DFT results

LaCoGe3 (I4mm, no. 107) by revPBE -> net spin moment 0.0 μB/atom
WCl4 (C2/m, no. 12) by r2SCAN+U+rVV10 (remark: in its own antiferromagnetic order) -> net spin moment 0.0 μB/atom
L12 Fe3Pt by revPBE -> net spin moment 2.2 μB/atom; vs lab value: saturation moment per atom 2.2 μB (Cu3Au (L1_2) type, ordered, extrapolated to 0 K, magnetization)
L12 ThRh3 by PBE -> net spin moment 0.0 μB/atom
AuBe5-type ZrNi5 (F-43m, no. 216) by r2SCAN0 (remark: in its own antiferromagnetic order) -> net spin moment 0.0 μB/atom
hexagonal CrH (P63/mmc) by B3LYP (remark: in its own antiferromagnetic order) -> net spin moment 0.0 μB/atom
A15 Ti3Ir by HSE06+D3 -> net spin moment 0.3 μB/atom
chalcopyrite CuFeS2 by vdW-DF2 (remark: in its own antiferromagnetic order) -> net spin moment 0.0 μB/atom
pyrite-type MnTe2 (Pa-3, no. 205) by OFR2 -> net spin moment 1.1 μB/atom
W10O29 (P2/m) by r²SCAN -> net spin moment 0.0 μB/atom
CeCu2Si2 (I4/mmm, no. 139) by r2SCAN+rVV10 (remark: in its own antiferromagnetic order) -> net spin moment 0.0 μB/atom
C14 ScMn2 by RPBE -> net spin moment 0.1 μB/atom
L21 Co2TiAl by B3LYP (remark: in its own antiferromagnetic order) -> net spin moment 0.0 μB/atom; vs lab value: saturation moment per atom 0.177 μB (at 4.2 or 5 K)
Cr2O3 (R-3c, no. 167) by rVV10 (remark: in its own antiferromagnetic order) -> net spin moment 0.0 μB/atom
double perovskite Ba2NiWO6 by revPBE+D3 (remark: in its own antiferromagnetic order) -> net spin moment 0.0 μB/atom
BaFeF4 (Cmc21, no. 36) by r²SCAN (remark: in its own antiferromagnetic order) -> net spin moment 0.0 μB/atom
U3Si (I4/mcm, no. 140) by r2SCAN0 -> net spin moment 0.9 μB/atom
Na7Co2O6 (C2/c, no. 15) by vdW-DF-cx (remark: in its own antiferromagnetic order) -> net spin moment 0.0 μB/atom
Heusler Co2FeGe (Fm-3m) by r2SCAN+D3 -> net spin moment 1.5 μB/atom; vs lab value: saturation moment per atom 1.498 μB (polycrystal, saturation magnetization)
A15 V3Si (Pm-3n, no. 223) by r2SCAN+D4 -> net spin moment 0.2 μB/atom
TlAgSe2 (P-31m, no. 162) by r²SCAN -> net spin moment 0.0 μB/atom
L21 Pd2HfGa by rev-vdW-DF2 -> net spin moment 0.0 μB/atom
CsGdZnTe3 (Cmcm) by r2SCAN+D4 (remark: in its own antiferromagnetic order) -> net spin moment 0.0 μB/atom
pyrochlore KOs2O6 by HSEsol -> net spin moment 0.0 μB/atom
CuSiO3·H2O (R-3, no. 148) by r2SCAN+U (remark: in its own antiferromagnetic order) -> net spin moment 0.0 μB/atom
YbAs (Fm-3m) by rVV10 -> net spin moment 0.0 μB/atom
MnB4 (P21/c, no. 14) by revPBE -> net spin moment 0.0 μB/atom
C40 VSi2 by optB86b-vdW -> net spin moment 0.0 μB/atom
delta3-MoN by r2SCANh -> net spin moment 0.0 μB/atom
thortveitite-type Mn2P2O7 (C2/m) by HSEsol (remark: in its own antiferromagnetic order) -> net spin moment 0.0 μB/atom
hexagonal Ti5Si3 by SCAN -> net spin moment 0.0 μB/atom
ScRh3 (Pm-3m, no. 221) by BEEF-vdW -> net spin moment 0.0 μB/atom